r2SCAN meta-GGA run on Rh3Ga in I4/mmm finished: cell volume per atom = 13.7 Å3/atom
r²SCAN+U run on BaCr2O4 in Pmmn finished: cell volume per atom = 13.5 Å3/atom; vs measured: volume = 13.37 Å³/atom (diffraction)
r²SCAN+U run on pseudobrookite-type CoTi2O5 finished: cell volume per atom = 11.5 Å3/atom
HSE06 hybrid DFT run on BaSrSi4O4N4 in P1 finished: cell volume per atom = 13.4 Å3/atom
r2SCAN meta-GGA run on NaCaBN2 in I-4m2 finished: cell volume per atom = 17.6 Å3/atom
r2SCAN meta-GGA run on Sr2RhO4 in I4/mmm finished: cell volume per atom = 13.7 Å3/atom
r2SCAN meta-GGA run on TbAgGa2 in Pnma finished: cell volume per atom = 19.1 Å3/atom
r2SCAN meta-GGA run on Co10RuB3 in Fm-3m finished: cell volume per atom = 9.9 Å3/atom
r²SCAN+U run on CuVF6 in P-1 finished: cell volume per atom = 12.2 Å3/atom
r2SCAN meta-GGA run on Zr5CuBi3 in P63/mcm finished: cell volume per atom = 21.9 Å3/atom; vs measured: volume = 22.81 Å³/atom (293 K, diffraction)
r2SCAN meta-GGA run on AlTeI in P21/c finished: cell volume per atom = 37.9 Å3/atom
r2SCAN meta-GGA run on Sr2Cu6P5 in I4/mmm finished: cell volume per atom = 15.8 Å3/atom; vs measured: volume = 16.06 Å³/atom (293 K, diffraction)
r²SCAN+rVV10 run on La3GaI3 in I4132 finished: cell volume per atom = 36.7 Å3/atom; vs measured: volume = 36.29 Å³/atom (293 K, diffraction)
r²SCAN+U run on Ti6VO12 in P1 finished: cell volume per atom = 10.2 Å3/atom
r2SCAN meta-GGA run on AgCrS2 in R3m finished: cell volume per atom = 18.3 Å3/atom; vs measured: volume = 17.93 Å³/atom (4 K, diffraction)
r2SCAN meta-GGA run on TiCoNi2 in Amm2 finished: cell volume per atom = 11.4 Å3/atom
r2SCAN meta-GGA run on ZnRuO4 in P2/c finished: cell volume per atom = 10.6 Å3/atom
r²SCAN+rVV10 run on NaLa(CO3)2 in Pmc21 finished: cell volume per atom = 12.2 Å3/atom
r²SCAN+rVV10 run on Sr5Bi2Te2S6 in P-3m1 finished: cell volume per atom = 28.9 Å3/atom
r2SCAN meta-GGA run on ordered CaMg0.5Hg0.5S2 in I-42m finished: cell volume per atom = 27.4 Å3/atom
r²SCAN+U run on GaV2O5 in P-1 finished: cell volume per atom = 10.3 Å3/atom
r²SCAN+rVV10 run on pyrite-type CoPS finished: cell volume per atom = 13.1 Å3/atom
r2SCAN meta-GGA run on ScSe5 in P21/c finished: cell volume per atom = 27.1 Å3/atom
r2SCAN meta-GGA run on Na2Te4O9 in P-1 finished: cell volume per atom = 15.6 Å3/atom; vs measured: Na2Te4O9 (Pccn): volume = 15.48 Å³/atom (298 K, diffraction)